Simulation summary

r²SCAN predicts that In2AlP2As [Cm, no. 8] (remark: without LO-TO splitting) has a highest zone-center phonon frequency of 405 cm⁻¹.
r²SCAN predicts that AgGaSe2O8 [C2/m] (-3% biaxial strain in the (001) plane, other dimensions held) (remark: without LO-TO splitting) has a highest zone-center phonon frequency of 974 cm⁻¹.
SevenNet-0 (machine-learned potential) gives AlB2-type BaGa2 [P6/mmm, no. 191] (remark: without LO-TO splitting) a highest zone-center phonon frequency of 148 cm⁻¹.
r2SCAN+D3(BJ) gives calcium bromide [R-3m, no. 166] (remark: without LO-TO splitting) a highest zone-center phonon frequency of 219 cm⁻¹.
GGA-PBEsol predicts that Mg4LaCd [P4/mmm, no. 123] (remark: without LO-TO splitting) has a highest zone-center phonon frequency of 233 cm⁻¹.
GGA-PBEsol gives ordered MoSi0.5Ge1.5 [C2, no. 5] (remark: without LO-TO splitting) a highest zone-center phonon frequency of 338 cm⁻¹.
In experiments on unstrained Li2S (Fm-3m), the highest zone-centre phonon is 373 cm⁻¹ (powder, Raman spectroscopy). r²SCAN gives lithium sulphide [Pnma, no. 62] (under biaxial strain of -1.5% in the (100) plane) (remark: without LO-TO splitting) a highest zone-center phonon frequency of 489 cm⁻¹.
HSE predicts that CdSc2SiN4 [I-42m] (at 10 GPa) (remark: without LO-TO splitting) has a highest zone-center phonon frequency of 847 cm⁻¹.
r²SCAN predicts that In6NP4As [R3, no. 146] (remark: without LO-TO splitting) has a highest zone-center phonon frequency of 458 cm⁻¹.
GGA-PBEsol predicts that BaBTe3 [P1] (remark: without LO-TO splitting) has a highest zone-center phonon frequency of 711 cm⁻¹.
HSE predicts that SrCaIr4Ge4 [Cmmm, no. 65] (under biaxial strain of +1.5% in the (001) plane) (remark: without LO-TO splitting) has a highest zone-center phonon frequency of 254 cm⁻¹.
PBEsol+D3 predicts that CaMgBiCl [R-3m] (remark: without LO-TO splitting) has a highest zone-center phonon frequency of 258 cm⁻¹.
HSE predicts that Ti6Si2C [P-62m, no. 189] (remark: without LO-TO splitting) has a highest zone-center phonon frequency of 553 cm⁻¹.
GGA-PBEsol predicts that Al6As5Sb [C222, no. 21] (at 2 GPa) (remark: without LO-TO splitting) has a highest zone-center phonon frequency of 385 cm⁻¹.
r²SCAN predicts that Ga5PAs3Sb [R3m, no. 160] (+1.5% strain applied along the [11-20] axis) (remark: without LO-TO splitting) has a highest zone-center phonon frequency of 356 cm⁻¹.
PET-OMAD-S (machine-learned potential) predicts that germanium(IV) sulfide [Fdd2, no. 43] (+0.8% strain applied along the [010] axis) (remark: without LO-TO splitting) has a highest zone-center phonon frequency of 423 cm⁻¹.
HSE predicts that TiGaB [P-6m2, no. 187] (ε_biax = +1% in the (0001) plane, all other strains zero) (remark: without LO-TO splitting) has a highest zone-center phonon frequency of 616 cm⁻¹.
r²SCAN predicts that BaAuO2 [P63/mmc, no. 194] (+2.25% [0001]/[11-20] shear strain) (remark: without LO-TO splitting) has a highest zone-center phonon frequency of 695 cm⁻¹.
Stillinger-Weber (force field) predicts that ordered CdS0.75Te0.25 [Cm, no. 8] (-0.5% strain applied along the [100] axis) (remark: without LO-TO splitting) has a highest zone-center phonon frequency of 368 cm⁻¹.
PET-OMAD-S (machine-learned potential) predicts that TaMo3C2N2 [P3m1, no. 156] (remark: without LO-TO splitting) has a highest zone-center phonon frequency of 691 cm⁻¹.
HISS+SOC gives NiCuTe [F-43m, no. 216] (under biaxial strain of -1% in the (001) plane) (remark: without LO-TO splitting) a highest zone-center phonon frequency of 228 cm⁻¹.
HSE gives RuNi2Al3 [P-3m1, no. 164] (remark: without LO-TO splitting) a highest zone-center phonon frequency of 365 cm⁻¹.
HSE predicts that BaTiTa2O8 [P-3m1] (on the lattice of BaTiV2O8) (remark: without LO-TO splitting) has a highest zone-center phonon frequency of 1095 cm⁻¹.
GGA-PBEsol gives Sr3Mg2Cu2As4 [P-3m1, no. 164] (remark: without LO-TO splitting) a highest zone-center phonon frequency of 289 cm⁻¹.
HISS predicts that HfNi4Au [F-43m, no. 216] (remark: without LO-TO splitting) has a highest zone-center phonon frequency of 382 cm⁻¹.
r²SCAN predicts that Al4GeHfO10 [Amm2] (at 2.5 GPa) (remark: without LO-TO splitting) has a highest zone-center phonon frequency of 908 cm⁻¹.
PET-OMat-S (machine-learned potential) gives InCu3S2 [C2/m, no. 12] (remark: without LO-TO splitting) a highest zone-center phonon frequency of 317 cm⁻¹.
In experiments on BAs (F-43m), the highest zone-centre phonon is 697.7 cm⁻¹ (zinc blende, single crystal, Raman spectroscopy). GGA-PBEsol predicts that cubic BAs [F-43m] (remark: without LO-TO splitting) has a highest zone-center phonon frequency of 691 cm⁻¹.
EAM (force field) gives TiAl3-type TaNi3 (under biaxial strain of -2.4% in the (001) plane) (remark: without LO-TO splitting) a highest zone-center phonon frequency of 296 cm⁻¹.
DFT-LDA gives rock-salt TiN [Fm-3m] (+2% biaxial strain in the (111) plane, other dimensions held) (remark: without LO-TO splitting) a highest zone-center phonon frequency of 513 cm⁻¹.
optB88-vdW predicts that Ge5Si2C [Cmm2, no. 35] (remark: without LO-TO splitting) has a highest zone-center phonon frequency of 548 cm⁻¹.
GGA-PBEsol predicts that SiGeO4 [Pnc2] (remark: without LO-TO splitting) has a highest zone-center phonon frequency of 843 cm⁻¹.